Calculated properties

| Formula | Symmetry | System | Functional | Remark | Result | observed |
|---|---|---|---|---|---|---|
| A15 V3Sn | - | substitutional Sb impurity at the Sn site (Sb_Sn), 1-in-8 replacement | PBEsol+DMFT | - | largest lasting moment of a d shell in the paramagnet 0.390 μB; largest instantaneous moment of a d shell 1.956 μB | - |
| NaCaVO4 | No. 63 | substitutional W impurity at the vanadium site (W_V), 1-in-4 replacement | r²SCAN | doubtful: two programs disagree under PBEsol | substitution energy 2.96 eV | - |
| Hf2Zr4GaSb2 | No. 38 | - | GGA-PBEsol | - | density of states within about 0.4 eV of the Fermi level 0.440 states/eV per atom; shear modulus (Hill average) 65.52 GPa; Young's modulus (Hill average) 167.4 GPa; highest zone-centre vibration of the computed cell 269.8 cm⁻¹; energy of mixing from Hf6GaSb2 and Zr6GaSb2 in the P-62m structure -27.43 meV/atom; Poisson's ratio (Hill average) 0.277 | - |
| Sr3GeO5 | No. 140 | substitutional In impurity at the Ge site (In_Ge), 1-in-4 replacement | r²SCAN | - | lattice constant a 6.862 Å; lattice constant c 11.49 Å; mean distance from the doped site to its 4 nearest neighbours 2.007 Å; change in volume per atom 1.690 % | - |
| (100) Ca2Al3 surface | No. 43 | 5.1-Å-thick slab | HSE | - | calculated band gap 0.00 eV | - |
| TiTa2Mo5 | No. 139 | neutral Ti-on-Ta antisite defect (Ti_Ta), 32-atom host supercell | GGA-PBEsol | - | density of states within about 0.4 eV of the Fermi level 0.846 states/eV per atom | - |
| CaAl2O4 | No. 11 | substitutional Ga impurity at the Ca site (Ga_Ca), 1-in-4 replacement | LDA | doubtful: it includes the strain energy of another functional's geometry | substitution energy 5.84 eV | - |
| Yb2Au3Sn2 | No. 12 | neutral vacancy on the Yb sublattice (V_Yb) (next to 7 Au, 6 Sn and 1 Yb), 42-atom host supercell | r²SCAN | doubtful: the average over energy may be far from the value at the Fermi level itself, and can even change the other way | density of states within about 0.4 eV of the Fermi level 3.718 states/eV per atom | - |
| Ba5V5O14 | No. 164 | - | r2SCAN+rVV10 | - | density of states within about 0.4 eV of the Fermi level 0.262 states/eV per atom; spin polarisation near the Fermi level 96.74 %; largest spin moment on one atom 1.748 μB | - |
| Pd3Tl2SeS | No. 160 | - | rMS-RPBEl | - | formation energy -0.31 eV/atom | - |
| Sc5ZrSb6 | No. 12 | neutral vacancy on the Sc sublattice (V_Sc) (site 3 of 3), 48-atom host supercell | HSE | - | density of states within about 0.4 eV of the Fermi level 0.167 states/eV per atom | - |
| RuIn2 | No. 123 | neutral vacancy on the Ru sublattice (V_Ru), 24-atom host supercell | TPSS | - | density of states within about 0.4 eV of the Fermi level 0.498 states/eV per atom | - |
| SrAgAl5Ga | No. 99 | - | PET-OMAD-S (machine-learned potential) | - | shear modulus (Hill average) 31.01 GPa; Young's modulus (Hill average) 79.93 GPa; highest zone-centre vibration of the computed cell 346.1 cm⁻¹; energy of mixing from SrAgAl6 and SrAgGa6 in the P4/mmm structure -42.41 meV/atom; Poisson's ratio (Hill average) 0.289; longitudinal speed of sound in a polycrystal 5.018 km/s | - |
| (110) Zr3Co2Cu surface | No. 123 | 9.0-Å-thick slab | GGA-PBEsol | - | work function 3.81 eV | - |
| SrPt2B | P3212 | Ga substituting for B, 1 in 9 | GGA-PBEsol | - | substitution energy -0.23 eV | - |
| Ag3Al7 | No. 12 | - | PET-OMAD-S (machine-learned potential) | - | bulk modulus 90 GPa | - |
| 1T-TaS2 | - | substitutional O impurity at the S site (O_S), 5.56% O doping | HSEsol+SOC | doubtful: the cells may differ in a second way, such as a distortion that only some of them made, so their differences needn't come from the stated change | density of states within about 0.4 eV of the Fermi level 0.302 states/eV per atom | - |
| CoPSe | No. 198 | neutral vacancy on the Se sublattice (V_Se), 48-atom host supercell | r²SCAN | - | mean outward shift of the defect site's first shell of neighbours -0.029 Å; largest shift of a host atom 0.275 Å | - |
| (11-20) KZnP surface | No. 194 | 8.1-Å-thick slab | GGA-PBEsol | - | ionization potential 3.85 eV | - |
| (001) α-FeSi2 surface | - | 5.1-Å-thick slab | HSE | doubtful: it includes the strain energy of another functional's geometry | surface energy 2.46 J/m2 | - |
| AuAg4Al | No. 65 | - | EAM (force field) | doubtful: it relaxed to a cell whose proportions differ from the given one's by over 8% | volume 16.8 Å³/atom | - |
| Ti2W5C3N4 | P3m1 | - | r²SCAN | - | formation energy -0.58 eV/atom | - |
| Hg2Zn3SeS3Te | No. 6 | - | r²SCAN | doubtful: the gap is so narrow that the bands may be crossed or inverted | calculated band gap 0.06 eV | - |
| RuSbP | No. 31 | - | GGA-PBEsol | doubtful: the gap is so narrow that the bands may be crossed or inverted | calculated band gap 0.08 eV | - |
| CoPtCu | No. 99 | - | GGA-PBEsol | without LO-TO splitting | highest zone-center phonon 272 cm-1 | - |
| (110) chalcopyrite ZnGeN2 surface | - | 4.8-Å-thick slab | HSEsol | - | calculated smallest direct gap 2.575 eV | bulk ZnGeN2 (Pna21): band gap = 3.2 eV (powder, diffuse reflectance at room temperature) |
| Ba2SrFeSn2O9 | No. 156 | - | MACE-MPA-0 (machine-learned potential) | doubtful: the cell and its end members may not have kept one structure | energy of mixing from Sr3FeSn2O9 and Ba3FeSn2O9 in the P-3m1 structure 3.388 meV/atom | - |
| FeCo3Ni2 | P3m1 | (11-20) surface, 7.4 Å film | SevenNet-0 (machine-learned potential) | - | surface energy 2.14 J/m2 | - |
| (110) Fe4CoPt2Ni surface | No. 99 | 3.8-Å-thick slab | HSE | - | magnetic moment 2.10 μB/atom | - |
| Al2BAs3 | No. 119 | neutral As-on-B antisite defect (As_B), supercell size: 30 atoms, reference: pure elements | r²SCAN | - | formation energy 0.08 eV | - |
| LaNiGe2 | No. 63 | - | GGA-PBEsol | - | volume 18.8 Å³/atom | - |
| LaSc2Ga2 | No. 139 | - | LDA | doubtful: it includes the strain energy of another functional's geometry | formation energy -0.52 eV/atom | - |